Relaxed structures from a DFT study of interstitial Au in InSb (F-43m)

They can include metastable forms and reference structures, such as a clean host or a free molecule. Learned potentials proposed many of the starting structures, and made any amorphous part.

A periodic cell (AuIn27Sb27, charge +1), relaxed in r2SCAN+rVV10 with forces of up to 0.11 eV/Å left:
55
Lattice="9.7811 0 -9.7811 0 9.7811 -9.7811 9.7811 9.7811 0" pbc="T T T"
Sb 11.434 11.34 -18.001
Sb 14.646 14.673 -17.961
Sb 17.988 17.853 -18.003
In 16.417 19.548 -16.43
In 16.237 13.076 -16.267
Sb 11.3 14.659 -14.759
Sb 11.4 8.134 -14.665
Sb 8.141 11.39 -14.679
Sb 14.623 11.409 -14.665
Sb 17.93 14.655 -14.659
Sb 14.732 17.988 -14.718
Au 13.754 15.54 -13.784
In 9.772 9.763 -13.053
In 16.258 9.772 -13.056
In 13.061 19.552 -13.066
In 6.617 6.529 -12.982
In 12.945 12.94 -13.012
Sb 17.979 11.338 -11.46
Sb 11.461 17.858 -11.479
Sb 11.404 4.879 -11.428
Sb 14.65 8.146 -11.42
Sb 4.887 11.408 -11.432
Sb 11.321 11.401 -11.355
Sb 8.129 14.664 -11.441
Sb 8.152 8.203 -11.35
Sb 14.694 14.603 -11.325
In 9.835 19.474 -9.855
In 6.642 3.142 -9.759
In 9.788 6.501 -9.799
In 13.039 9.784 -9.8
In 13.04 16.278 -9.758
In 6.48 9.812 -9.742
In 9.717 13.076 -9.742
Sb 8.151 4.903 -8.156
Sb 11.335 8.219 -8.184
Sb 14.673 11.393 -8.161
Sb 4.876 8.142 -8.144
Sb 8.091 11.453 -8.113
Sb 11.409 14.653 -8.138
In 9.747 3.133 -6.641
In 13.005 6.583 -6.649
In 3.276 3.253 -6.525
In 6.507 6.516 -6.52
In 3.246 9.754 -6.51
In 9.733 9.824 -6.5
In 9.788 16.269 -6.499
Sb 4.884 4.889 -4.897
Sb 8.118 8.163 -4.904
Sb 11.43 11.404 -4.905
In 6.506 3.251 -3.282
In 3.254 6.509 -3.263
In 9.739 6.52 -3.291
In 9.799 13.021 -3.28
In 3.257 3.251 -0.03
In 6.496 6.498 -0.037

A periodic cell (AuIn27Sb27, charge -1), relaxed in r2SCAN+rVV10:
55
Lattice="9.7811 0 -9.7811 0 9.7811 -9.7811 9.7811 9.7811 0" pbc="T T T"
Sb 14.694 14.68 -18.021
Sb 11.41 11.421 -17.933
Sb 17.937 17.933 -17.939
In 16.294 13.064 -16.307
In 13.089 16.238 -16.27
Sb 11.412 8.175 -14.668
Sb 8.155 11.405 -14.673
Sb 14.67 11.382 -14.666
Au 14.651 14.595 -14.65
Sb 18.009 14.673 -14.701
Sb 14.673 17.99 -14.679
Sb 11.354 14.667 -14.648
In 16.254 16.224 -13.092
In 13.039 6.53 -13.04
In 9.757 9.764 -13.02
In 6.518 13.031 -13.044
In 13.014 13.018 -13.008
Sb 8.102 8.103 -11.458
Sb 11.406 4.904 -11.406
Sb 14.665 8.174 -11.413
Sb 4.892 11.4 -11.41
Sb 11.376 11.38 -11.377
Sb 17.933 11.432 -11.414
Sb 8.155 14.665 -11.421
Sb 11.41 17.935 -11.411
Sb 14.639 14.668 -11.337
In 9.781 0.011 -9.787
In 6.515 3.267 -9.767
In 9.78 6.556 -9.789
In 6.554 9.776 -9.8
In 13.022 9.767 -9.754
In 9.775 13.029 -9.767
In 3.252 6.538 -9.742
Sb 8.161 4.905 -8.16
Sb 4.904 8.175 -8.155
Sb 8.158 11.404 -8.151
Sb 14.674 11.406 -8.153
Sb 11.443 8.113 -8.113
Sb 11.419 14.669 -8.148
In 6.526 0.013 -6.526
In 3.27 3.255 -6.515
In 9.772 3.266 -6.515
In 0.043 6.535 -6.534
In 6.53 6.531 -6.524
In 3.268 9.784 -6.521
In 9.803 9.776 -6.543
Sb 4.895 4.9 -4.891
Sb 8.156 8.173 -4.895
Sb 11.413 11.409 -4.892
In 3.258 0.012 -3.264
In 0.019 3.265 -3.269
In 9.755 6.532 -3.256
In 6.526 9.784 -3.259
In 3.264 3.258 -0.015
In 6.54 6.538 -0.049

A periodic cell (AuIn27Sb27, net moment 1 μB), relaxed in r2SCAN+rVV10 with forces of up to 0.11 eV/Å left:
55
Lattice="9.7811 0 -9.7811 0 9.7811 -9.7811 9.7811 9.7811 0" pbc="T T T"
Sb 11.41 11.309 -18.043
Sb 18.025 17.899 -18.043
Sb 14.633 14.677 -17.918
In 13.037 9.791 -16.298
In 16.27 13.048 -16.302
In 19.535 16.294 -16.279
Sb 11.266 14.554 -14.764
Sb 14.731 17.994 -14.794
Sb 11.407 8.149 -14.68
Sb 8.129 11.38 -14.686
Sb 14.656 11.424 -14.665
Sb 17.88 14.679 -14.662
Au 13.327 15.969 -13.361
In 19.541 13.056 -13.055
In 13.037 6.525 -13.043
In 9.778 9.774 -13.049
In 16.294 9.794 -13.047
In 13.009 13.036 -13.033
In 16.245 16.299 -13.024
Sb 11.605 17.723 -11.606
Sb 11.406 4.889 -11.424
Sb 8.122 8.155 -11.43
Sb 14.666 8.159 -11.419
Sb 18.03 11.319 -11.424
Sb 4.889 11.412 -11.417
Sb 11.376 11.416 -11.399
Sb 8.109 14.656 -11.396
Sb 14.735 14.565 -11.297
In 9.947 19.358 -9.971
In 9.785 6.542 -9.81
In 16.263 6.513 -9.772
In 6.52 9.784 -9.783
In 13.033 9.785 -9.793
In 9.755 13.043 -9.768
In 6.651 3.114 -9.748
In 3.315 6.445 -9.71
Sb 8.155 4.917 -8.175
Sb 11.393 8.17 -8.157
Sb 14.667 11.401 -8.155
Sb 4.897 8.164 -8.14
Sb 8.124 11.422 -8.142
Sb 11.382 14.654 -8.12
In 9.713 3.098 -6.676
In 16.425 9.769 -6.68
In 3.264 3.256 -6.516
In 6.519 6.52 -6.517
In 12.969 6.5 -6.516
In 9.766 9.793 -6.528
Sb 4.888 4.892 -4.892
Sb 8.139 8.165 -4.899
Sb 11.394 11.424 -4.9
In 6.513 3.25 -3.273
In 9.712 6.444 -3.317
In 13.107 9.801 -3.348
In 3.254 3.257 -0.008

A periodic cell (AuIn27Sb27, charge +1), relaxed in r2SCAN+rVV10 with forces of up to 0.15 eV/Å left:
55
Lattice="9.7811 0 -9.7811 0 9.7811 -9.7811 9.7811 9.7811 0" pbc="T T T"
In 16.279 16.258 -19.466
Sb 11.377 11.465 -17.969
Sb 14.595 14.666 -17.9
Sb 17.88 17.998 -17.939
In 12.991 9.81 -16.361
In 16.178 13.015 -16.254
In 19.37 16.222 -16.339
Sb 11.32 8.127 -14.805
Sb 8.1 11.495 -14.738
Sb 11.364 14.721 -14.669
Sb 14.62 17.961 -14.671
Sb 14.556 11.396 -14.628
Sb 17.821 14.638 -14.639
In 9.608 9.815 -13.092
In 16.312 9.84 -13.055
In 9.774 3.301 -13.045
In 12.946 13.076 -13.017
In 16.213 16.313 -13.036
Au 12.289 9.15 -12.401
Sb 11.401 4.954 -11.451
Sb 8.087 8.152 -11.43
Sb 14.73 8.186 -11.386
Sb 4.856 11.449 -11.432
Sb 11.262 11.526 -11.357
Sb 17.916 11.47 -11.417
Sb 8.101 14.712 -11.413
Sb 14.594 14.691 -11.402
Sb 11.372 17.973 -11.412
In 9.75 0.045 -9.796
In 6.522 3.341 -9.804
In 13.003 3.304 -9.824
In 9.79 6.588 -9.813
In 6.468 9.805 -9.814
In 12.979 16.336 -9.781
In 13.035 9.892 -9.709
In 9.596 13.112 -9.637
Sb 8.161 4.957 -8.188
Sb 4.853 8.177 -8.179
Sb 11.398 8.205 -8.165
Sb 8.039 11.386 -8.088
Sb 14.69 11.511 -8.142
Sb 11.364 14.699 -8.135
In 9.775 3.326 -6.555
In 6.546 6.601 -6.568
In 3.234 3.307 -6.509
In 12.99 6.562 -6.517
In 9.781 9.817 -6.515
In 16.238 9.812 -6.511
Sb 4.935 4.932 -4.959
Sb 8.146 8.197 -4.893
Sb 11.393 11.454 -4.893
In 6.489 3.294 -3.264
In 3.29 6.489 -3.327
In 13.004 9.815 -3.26
In 9.748 6.563 -3.248

A periodic cell (AuIn27Sb27, charge +1), relaxed in r2SCAN+rVV10 with forces of up to 0.14 eV/Å left:
55
Lattice="9.7811 0 -9.7811 0 9.7811 -9.7811 9.7811 9.7811 0" pbc="T T T"
Sb 11.39 11.38 -17.96
Sb 14.602 14.756 -17.857
Sb 17.922 17.902 -17.938
In 9.755 12.989 -16.319
In 16.295 19.53 -16.316
In 16.334 13.071 -16.195
Sb 11.505 8.173 -14.769
Sb 8.143 11.361 -14.684
Sb 14.698 11.378 -14.66
Sb 18.035 14.686 -14.695
Sb 14.68 17.894 -14.671
Sb 11.351 14.575 -14.622
In 9.861 9.764 -13.127
In 6.512 12.988 -13.059
In 16.311 16.234 -13.08
In 13.049 12.982 -13.028
In 9.723 16.205 -12.999
Sb 11.43 4.891 -11.513
Sb 8.273 8.045 -11.539
Sb 4.898 11.291 -11.484
Sb 14.673 8.11 -11.408
Sb 11.416 11.362 -11.409
Sb 17.941 11.366 -11.431
Sb 8.098 14.589 -11.373
Sb 14.694 14.623 -11.44
Sb 11.368 17.839 -11.4
In 6.641 9.595 -9.903
In 12.937 3.279 -9.813
In 9.814 6.445 -9.796
In 13.054 9.745 -9.785
In 9.797 13.002 -9.784
In 16.314 12.993 -9.807
In 6.507 16.268 -9.763
In 13.073 16.251 -9.81
In 9.768 19.515 -9.792
Au 5.719 12.296 -8.997
Sb 8.16 4.841 -8.186
Sb 4.945 8.104 -8.221
Sb 11.392 8.12 -8.173
Sb 8.207 11.319 -8.166
Sb 14.681 11.375 -8.172
Sb 11.437 14.636 -8.183
In 0.072 6.54 -6.577
In 6.526 6.464 -6.561
In 3.359 9.807 -6.623
In 13.062 13.014 -6.553
In 12.895 6.535 -6.392
In 9.784 9.665 -6.44
Sb 4.907 4.847 -4.918
Sb 8.121 8.056 -4.867
Sb 11.424 11.38 -4.924
In 3.304 6.532 -3.333
In 6.526 9.726 -3.251
In 12.942 9.66 -3.288
In 9.792 12.974 -3.278

A periodic cell (AuIn27Sb27, net moment 1 μB), relaxed in r2SCAN+rVV10 with forces of up to 0.12 eV/Å left:
55
Lattice="9.7811 0 -9.7811 0 9.7811 -9.7811 9.7811 9.7811 0" pbc="T T T"
Sb 14.686 14.68 -17.979
Sb 11.41 11.42 -17.938
Sb 17.94 17.934 -17.94
In 13.047 9.802 -16.301
In 13.055 16.294 -16.306
Sb 11.422 8.166 -14.675
Sb 8.148 11.416 -14.674
Sb 14.666 11.439 -14.663
Sb 11.396 14.66 -14.661
Sb 17.975 14.674 -14.688
Sb 14.676 17.969 -14.68
Au 14.638 14.582 -14.643
In 9.755 9.758 -13.056
In 16.294 16.283 -13.059
In 16.308 9.801 -13.044
In 12.964 12.983 -12.957
Sb 11.416 4.901 -11.416
Sb 8.137 8.132 -11.418
Sb 14.676 8.168 -11.422
Sb 11.352 11.343 -11.355
Sb 4.892 11.414 -11.415
Sb 17.94 11.423 -11.41
Sb 8.155 14.672 -11.424
Sb 14.654 14.664 -11.385
Sb 11.411 17.935 -11.411
In 6.527 3.259 -9.776
In 3.257 6.532 -9.766
In 9.78 6.514 -9.783
In 6.513 9.77 -9.793
In 13.057 9.763 -9.755
In 9.772 13.051 -9.771
Sb 8.173 11.375 -8.175
Sb 11.418 14.672 -8.151
Sb 8.149 4.897 -8.149
Sb 11.406 8.141 -8.147
Sb 4.89 8.162 -8.144
Sb 14.675 11.417 -8.149
In 6.562 13.033 -6.568
In 6.535 0.01 -6.534
In 3.264 3.261 -6.518
In 9.778 3.258 -6.525
In 0.028 6.534 -6.531
In 6.522 6.527 -6.517
In 9.791 9.773 -6.51
Sb 4.89 4.896 -4.893
Sb 8.148 8.159 -4.886
Sb 11.416 11.412 -4.891
In 3.258 0.007 -3.256
In 0.015 3.258 -3.26
In 6.518 3.262 -3.264
In 3.267 6.53 -3.262
In 9.779 6.527 -3.261
In 0.004 0.005 -0.003
In 3.259 3.259 -0.01
In 6.537 6.535 -0.031

A periodic cell (AuIn64Sb64, charge +1), relaxed in r2SCAN+rVV10:
129
Lattice="-13.0415 0 13.0415 0 13.0415 13.0415 -13.0415 13.0415 0" pbc="T T T"
In -6.399 6.402 0.029
In -9.78 9.772 0.029
In -13.036 16.259 3.222
In -9.768 6.513 3.261
In -3.249 6.501 3.25
In -13.043 9.777 3.274
In -6.519 9.767 3.262
In -9.785 13.035 3.271
Sb -4.881 4.877 4.88
Sb -8.144 8.141 4.891
Sb -11.411 11.405 4.898
Sb -14.662 14.654 4.878
In -6.4 0.014 6.402
In -0.027 6.4 6.402
In -9.765 3.253 6.518
In -13.022 6.508 6.515
In -6.509 6.507 6.509
In -16.278 9.76 6.532
In -9.777 9.772 6.519
In -3.263 9.769 6.515
In -13.043 13.033 6.523
In -6.518 13.025 6.515
In -16.292 16.286 6.502
In -9.777 16.273 6.526
Sb -8.141 4.886 8.142
Sb -11.406 8.144 8.149
Sb -4.891 8.144 8.142
Sb -8.152 11.405 8.147
Sb -17.919 14.662 8.145
Sb -14.672 17.918 8.145
Sb -14.669 11.406 8.158
Sb -11.418 14.663 8.156
In -9.77 0.012 9.775
In -13.032 3.26 9.78
In -6.517 3.253 9.767
In -16.27 6.518 9.773
In -9.773 6.514 9.774
In -3.263 6.517 9.766
In -19.456 9.808 9.844
In -13.032 9.775 9.781
In -6.521 9.775 9.773
In -0.032 9.786 9.771
In -16.291 13.041 9.782
In -9.783 13.031 9.779
In -3.277 13.044 9.779
In -13.054 16.287 9.78
In -6.538 16.283 9.769
In -9.853 19.46 9.821
Sb -11.406 4.891 11.406
Sb -8.149 8.147 11.404
Sb -14.664 8.151 11.414
Sb -11.415 11.412 11.413
Sb -4.899 11.409 11.405
Sb -21.189 14.68 11.408
Sb -14.679 14.672 11.422
Sb -8.16 14.668 11.41
Sb -17.926 17.921 11.393
Sb -14.69 21.193 11.402
Sb -17.915 11.468 11.477
Sb -11.487 17.918 11.475
In -9.781 3.263 13.036
In -13.036 6.514 13.037
In -6.516 6.51 13.02
In -16.284 9.779 13.049
In -9.781 9.778 13.03
In -3.272 9.782 13.033
In -13.041 13.043 13.043
In -6.525 13.04 13.034
In -16.311 16.306 13.047
In -9.781 16.298 13.041
In -3.224 16.259 13.034
In -19.591 13.076 13.084
In -13.091 19.598 13.084
Sb -24.438 14.639 14.642
Sb -14.643 24.432 14.641
Sb -14.662 4.875 14.66
Sb -17.918 8.148 14.671
Sb -11.413 8.154 14.663
Sb -21.194 11.406 14.689
Sb -14.673 11.422 14.677
Sb -8.157 11.412 14.662
Sb -17.937 14.692 14.694
Sb -11.421 14.682 14.67
Sb -4.879 14.654 14.66
Sb -21.185 17.93 14.659
Sb -14.698 17.936 14.693
Sb -8.145 17.917 14.67
Sb -17.933 21.18 14.655
Sb -11.412 21.188 14.693
In -9.774 6.525 16.273
In -13.045 9.778 16.289
In -6.527 9.768 16.268
In -16.308 13.048 16.308
In -9.781 13.052 16.281
In -19.572 16.321 16.322
In -13.049 16.31 16.305
In -6.503 16.285 16.291
In -16.328 19.566 16.323
In -16.264 26.067 16.263
Sb -14.669 8.146 17.919
Sb -17.927 11.399 17.925
Sb -11.473 11.479 17.908
Sb -21.188 14.661 17.932
Sb -14.695 14.697 17.933
Sb -8.143 14.661 17.92
Sb -24.41 17.873 17.872
Sb -11.394 17.918 17.925
Sb -21.202 21.201 17.915
Sb -14.663 21.175 17.935
Sb -17.873 24.395 17.874
Sb -17.97 17.963 17.963
In -9.819 9.841 19.449
In -13.082 13.083 19.586
In -16.326 16.324 19.566
In -19.604 19.596 19.595
Sb -24.556 21.168 21.13
Sb -14.695 11.416 21.186
Sb -17.94 14.668 21.183
Sb -11.403 14.677 21.19
Sb -21.215 17.927 21.2
Sb -14.657 17.924 21.183
Sb -17.924 21.19 21.206
Sb -21.135 24.533 21.154
Au -22.087 22.063 22.082
Sb -14.643 14.639 24.436
Sb -17.877 17.871 24.407
Sb -24.412 24.408 24.412
Sb -21.156 21.136 24.554
In -26.044 26.04 26.042

A periodic cell (AuIn64Sb64, charge +1), relaxed in r2SCAN+rVV10:
129
Lattice="-13.0415 0 13.0415 0 13.0415 13.0415 -13.0415 13.0415 0" pbc="T T T"
In -0.007 3.241 3.241
In -6.553 9.759 3.247
In -6.503 3.278 3.25
In -9.79 13.032 3.251
Sb -4.856 4.913 4.856
Sb -8.165 8.13 4.882
Sb -11.419 11.406 4.877
Sb -14.682 14.671 4.875
In -9.779 3.267 6.513
In -3.255 3.274 6.501
In -6.496 6.523 6.493
In -9.786 9.777 6.499
In -3.251 9.768 6.544
In -13.048 13.042 6.496
In -13.054 19.564 6.545
In -6.579 13.021 6.566
In -9.803 16.259 6.554
Sb -8.124 4.893 8.122
Sb -11.413 8.144 8.123
Sb -14.681 11.413 8.12
Sb -17.932 14.689 8.128
Sb -4.884 8.135 8.154
Sb -8.2 11.385 8.19
Sb -11.442 14.64 8.176
Sb -14.687 17.933 8.16
In -9.734 6.554 9.734
In -13.052 9.774 9.731
In -16.282 13.07 9.74
In -9.79 0.001 9.787
In -6.516 3.264 9.773
In -6.501 9.784 9.775
In -9.841 12.999 9.82
In -3.256 13.038 9.785
In -6.579 16.248 9.786
In -13.055 16.303 9.785
In -16.309 19.553 9.799
In -9.801 19.555 9.786
In -13.05 22.816 9.795
Sb -11.34 4.875 11.346
Sb -14.719 8.093 11.289
Sb -17.961 11.462 11.346
Sb -8.125 8.155 11.405
Sb -11.47 11.37 11.445
Sb -4.88 11.41 11.414
Sb -8.197 14.63 11.431
Sb -21.187 14.673 11.4
Sb -14.689 14.682 11.412
Sb -17.942 17.923 11.424
Sb -11.428 17.931 11.415
Sb -14.679 21.185 11.418
In -12.983 6.431 12.984
In -16.434 9.792 12.989
In -9.741 9.795 13.029
In -19.584 13.036 13.043
In -6.503 13.047 13.037
In -22.813 16.286 13.043
In -9.809 16.293 13.042
In -3.249 16.281 13.046
In -6.574 19.544 13.047
In -13.055 19.556 13.047
In -16.304 22.816 13.045
In -9.803 22.815 13.042
In -13.046 26.072 13.041
In -13.08 13.049 13.053
In -16.314 16.299 13.056
In -19.56 19.561 13.051
Au -13.779 9.077 13.723
Sb -14.653 4.889 14.647
Sb -17.961 8.129 14.662
Sb -11.318 8.139 14.706
Sb -21.206 11.401 14.662
Sb -8.13 11.423 14.671
Sb -14.76 11.497 14.721
Sb -24.454 14.664 14.658
Sb -17.957 14.668 14.672
Sb -11.437 14.67 14.674
Sb -4.88 14.67 14.68
Sb -21.199 17.93 14.673
Sb -14.686 17.931 14.677
Sb -8.185 17.916 14.684
Sb -17.932 21.188 14.676
Sb -11.425 21.185 14.673
Sb -14.676 24.446 14.669
In -16.264 6.543 16.27
In -9.749 13.082 16.274
In -19.588 16.289 16.321
In -13.066 16.296 16.302
In -16.317 19.551 16.308
In -9.811 19.55 16.306
In -19.561 22.815 16.298
In -13.052 22.816 16.298
In -16.303 26.068 16.301
In -13.013 9.844 16.393
In -16.445 13.075 16.437
In -22.808 19.467 16.405
Sb -14.662 8.159 17.938
Sb -21.215 14.653 17.946
Sb -14.681 14.665 17.949
Sb -8.133 14.697 17.927
Sb -17.948 17.921 17.94
Sb -11.436 17.918 17.937
Sb -21.2 21.2 17.939
Sb -14.682 21.185 17.924
Sb -17.942 24.446 17.932
Sb -18.004 11.355 17.993
Sb -11.357 11.475 17.952
Sb -24.496 17.883 17.977
In -16.311 22.809 19.549
In -13.046 13.047 19.584
In -6.52 13.047 19.553
In -16.331 16.285 19.579
In -19.59 19.537 19.569
In -13.064 19.555 19.556
In -22.827 22.822 19.58
Sb -14.667 11.406 21.201
Sb -17.956 14.648 21.205
Sb -11.402 14.68 21.192
Sb -21.219 17.913 21.204
Sb -14.683 17.922 21.195
Sb -24.462 21.197 21.201
Sb -17.959 21.196 21.183
Sb -21.198 24.47 21.188
In -13.044 16.295 22.82
In -16.447 19.441 22.785
In -19.596 22.816 22.816
Sb -14.662 14.667 24.452
Sb -18.003 17.864 24.49
Sb -21.213 21.19 24.454
Sb -24.459 24.451 24.451

A periodic cell (AuIn64Sb64, charge +1), relaxed in r2SCAN+rVV10:
129
Lattice="-13.0415 0 13.0415 0 13.0415 13.0415 -13.0415 13.0415 0" pbc="T T T"
In -9.891 13.092 3.221
In -0.005 3.256 3.262
In -9.764 6.502 3.268
In -3.253 6.51 3.259
Sb -4.886 4.887 4.881
Sb -8.136 8.151 4.88
Sb -11.424 11.418 4.886
Sb -14.677 14.673 4.882
In -3.258 3.262 6.518
In -13.019 6.538 6.514
In -6.527 6.498 6.508
In -0.018 6.521 6.53
In -9.752 9.81 6.495
In -13.072 13.031 6.515
In -3.242 9.684 6.645
In -6.484 13.1 6.625
In -9.917 16.344 6.657
Sb -8.156 4.884 8.147
Sb -11.379 8.178 8.123
Sb -17.929 14.672 8.141
Sb -4.938 8.104 8.205
Sb -14.683 11.405 8.153
Sb -8.142 11.423 8.162
Sb -11.472 14.625 8.213
Sb -14.68 17.928 8.161
In -13.034 3.264 9.775
In -6.51 3.262 9.768
In -16.295 6.527 9.775
In -9.772 6.538 9.764
In -13.017 9.79 9.757
In -6.535 9.789 9.813
In -22.817 13.039 9.781
In -16.304 13.047 9.776
In -9.772 13.033 9.811
In -3.254 13.039 9.799
In -13.083 16.297 9.822
In -6.518 16.3 9.785
In -16.304 19.536 9.812
In -9.792 19.562 9.797
In -13.046 22.81 9.785
Sb -11.407 4.91 11.392
Sb -14.646 8.155 11.387
Sb -8.165 8.157 11.426
Sb -17.93 11.414 11.397
Sb -11.412 11.407 11.421
Sb -4.889 11.418 11.419
Sb -21.183 14.675 11.396
Sb -14.703 14.665 11.444
Sb -8.14 14.676 11.416
Sb -17.943 17.918 11.433
Sb -11.421 17.928 11.419
Sb -14.678 21.192 11.418
In -16.302 3.27 13.041
In -9.744 3.303 13
In -13.036 6.527 13.036
In -6.518 6.536 13.043
In -16.259 9.808 13
In -3.263 9.783 13.044
In -19.557 13.043 13.02
In -13.033 13.049 13.044
In -0.017 13.039 13.036
In -9.776 16.306 13.038
In -13.075 19.534 13.044
In -6.519 19.554 13.034
In -9.906 22.722 13.021
In -9.795 9.777 13.064
In -6.522 13.039 13.053
In -16.34 16.281 13.078
Sb -17.872 8.137 14.613
Sb -21.226 11.372 14.581
Sb -24.466 14.731 14.604
Sb -14.663 4.894 14.666
Sb -11.425 8.147 14.693
Sb -14.656 11.416 14.67
Sb -8.154 11.41 14.678
Sb -17.967 14.65 14.708
Sb -11.4 14.676 14.669
Sb -4.885 14.674 14.666
Sb -14.695 17.917 14.684
Sb -8.14 17.931 14.668
Sb -21.19 17.955 14.674
Sb -11.464 21.143 14.718
Sb -17.933 21.202 14.676
Sb -14.677 24.459 14.672
In -19.515 9.692 16.255
In -13.048 9.787 16.318
In -6.524 9.782 16.307
In -16.279 13.045 16.298
In -9.782 13.042 16.306
In -3.272 13.039 16.303
In -19.57 16.331 16.309
In -13.026 16.307 16.292
In -6.516 16.293 16.296
In -22.824 19.566 16.315
In -16.303 19.575 16.303
In -13.072 22.827 16.316
Au -20.324 12.333 17.06
Sb -14.688 8.153 17.939
Sb -11.409 11.41 17.939
Sb -14.652 14.677 17.923
Sb -8.148 14.672 17.931
Sb -24.469 17.934 17.934
Sb -11.405 17.928 17.935
Sb -17.934 17.952 17.934
Sb -21.199 21.197 17.939
Sb -14.683 21.195 17.949
Sb -17.936 24.452 17.938
Sb -17.84 11.376 17.967
Sb -21.252 14.793 17.988
In -16.257 16.345 19.527
In -13.04 13.039 19.557
In -6.526 13.04 19.563
In -9.786 16.287 19.565
In -19.576 19.564 19.563
In -22.836 22.814 19.575
In -16.324 22.815 19.576
Sb -14.67 11.42 21.203
Sb -17.862 14.73 21.206
Sb -11.416 14.659 21.198
Sb -21.194 17.934 21.21
Sb -14.648 17.954 21.19
Sb -24.461 21.184 21.199
Sb -17.953 21.186 21.207
Sb -21.199 24.45 21.191
In -19.577 22.828 22.828
Sb -17.925 17.937 24.445
Sb -14.669 14.686 24.451
Sb -21.198 21.193 24.466
Sb -24.463 24.461 24.452

A periodic cell (AuIn27Sb27, charge +1), relaxed in r2SCAN+rVV10 with forces of up to 0.10 eV/Å left:
55
Lattice="9.7811 0 -9.7811 0 9.7811 -9.7811 9.7811 9.7811 0" pbc="T T T"
Sb 11.402 11.354 -17.962
Sb 14.574 14.714 -18.031
Sb 17.863 17.947 -18.007
In 16.264 13.155 -16.437
In 9.824 12.955 -16.266
Sb 14.707 11.433 -14.754
Sb 11.358 8.027 -14.7
Sb 8.123 11.36 -14.692
Sb 17.898 14.649 -14.692
Sb 11.4 14.675 -14.692
Sb 14.649 17.904 -14.692
Au 12.206 10.589 -13.892
In 16.294 16.299 -13.066
In 9.671 9.729 -13
In 13.084 13.165 -13.01
Sb 14.608 8.196 -11.473
Sb 8.058 14.72 -11.514
Sb 11.403 4.852 -11.433
Sb 8.142 8.072 -11.359
Sb 4.872 11.362 -11.446
Sb 17.925 11.402 -11.447
Sb 11.353 11.492 -11.374
Sb 14.748 14.674 -11.351
Sb 11.399 17.909 -11.444
In 16.231 6.55 -9.858
In 9.818 6.459 -9.754
In 6.513 9.772 -9.799
In 13.004 9.809 -9.815
In 9.641 13.171 -9.802
In 13.022 16.292 -9.81
In 6.572 3.214 -9.742
Sb 4.951 8.056 -8.182
Sb 11.384 8.182 -8.178
Sb 8.114 11.432 -8.184
Sb 14.649 11.403 -8.169
Sb 11.396 14.668 -8.18
Sb 8.201 4.837 -8.112
In 12.995 6.538 -6.551
In 3.28 9.672 -6.648
In 9.751 9.804 -6.556
In 9.657 16.267 -6.634
In 6.556 6.454 -6.496
In 16.254 9.756 -6.544
In 13.015 13.024 -6.548
Sb 4.865 4.858 -4.916
Sb 8.13 8.175 -4.926
Sb 11.395 11.399 -4.919
In 6.48 3.208 -3.303
In 3.263 6.476 -3.263
In 9.761 6.542 -3.313
In 6.5 9.792 -3.292
In 13.016 9.754 -3.298
In 9.773 13.026 -3.294
In 9.764 9.758 -0.052
In 3.234 3.191 -0.043

A periodic cell (AuIn27Sb27, charge +1), relaxed in HSE06:
55
Lattice="9.7811 0 -9.7811 0 9.7811 -9.7811 9.7811 9.7811 0" pbc="T T T"
Sb 11.434 11.34 -18.001
Sb 14.646 14.673 -17.961
Sb 17.988 17.853 -18.003
In 16.417 19.548 -16.43
In 16.237 13.076 -16.267
Sb 11.3 14.659 -14.759
Sb 11.4 8.134 -14.665
Sb 8.141 11.39 -14.679
Sb 14.623 11.409 -14.665
Sb 17.93 14.655 -14.659
Sb 14.732 17.988 -14.718
Au 13.754 15.54 -13.784
In 9.772 9.763 -13.053
In 16.258 9.772 -13.056
In 13.061 19.552 -13.066
In 6.617 6.529 -12.982
In 12.945 12.94 -13.012
Sb 17.979 11.338 -11.46
Sb 11.461 17.858 -11.479
Sb 11.404 4.879 -11.428
Sb 14.65 8.146 -11.42
Sb 4.887 11.408 -11.432
Sb 11.321 11.401 -11.355
Sb 8.129 14.664 -11.441
Sb 8.152 8.203 -11.35
Sb 14.694 14.603 -11.325
In 9.835 19.474 -9.855
In 6.642 3.142 -9.759
In 9.788 6.501 -9.799
In 13.039 9.784 -9.8
In 13.04 16.278 -9.758
In 6.48 9.812 -9.742
In 9.717 13.076 -9.742
Sb 8.151 4.903 -8.156
Sb 11.335 8.219 -8.184
Sb 14.673 11.393 -8.161
Sb 4.876 8.142 -8.144
Sb 8.091 11.453 -8.113
Sb 11.409 14.653 -8.138
In 9.747 3.133 -6.641
In 13.005 6.583 -6.649
In 3.276 3.253 -6.525
In 6.507 6.516 -6.52
In 3.246 9.754 -6.51
In 9.733 9.824 -6.5
In 9.788 16.269 -6.499
Sb 4.884 4.889 -4.897
Sb 8.118 8.163 -4.904
Sb 11.43 11.404 -4.905
In 6.506 3.251 -3.282
In 3.254 6.509 -3.263
In 9.739 6.52 -3.291
In 9.799 13.021 -3.28
In 3.257 3.251 -0.03
In 6.496 6.498 -0.037
